Compound, Space group, System, Theory, Result, experiment
Li₃In₂ intermetallic, "R3̄m, no. 166", -, PBEsol, DOS within ~0.2 eV of EF 0.211 states/eV per atom, -
W₄Ag₃ intermetallic, "Fmm2, no. 42", uniaxial strain ∥ [001]: -3%, PBE, DOS within ~0.2 eV of EF 0.607 states/eV per atom; E_strained − E_unstrained 9.759 meV/atom; applied uniaxial stress (σ > 0 for tension) -6.266 GPa, -
CoPt intermetallic, "Pm3̄m, no. 221", -, PBE, DOS within ~0.2 eV of EF 1.625 states/eV per atom; average Fermi velocity 2.536 10⁵ m/s; spin polarization near the Fermi level -86.49 %; largest atomic spin magnetic moment 1.967 μB, "CoPt (P4/mmm): ordered moment 1.7 μB (powder, for Co, neutron diffraction)"
Re₂Se₃Te, -, two-dimensional structure, rSCAN, DOS within ~0.2 eV of EF 0.281 states/eV per atom, -